First-principles data

As measured, unstrained SiO2 (rutile (stishovite), P42/mnm) has a highest zone-centre phonon of 967 cm⁻¹ (Raman scattering).
Q: What does BKS (force field) give for silicon(IV) oxide (I4_1/amd, #141) (-2.4% strain applied along the [100] axis) (remark: without LO-TO splitting)?
A: The highest Γ-point phonon frequency is 1069 cm^-1.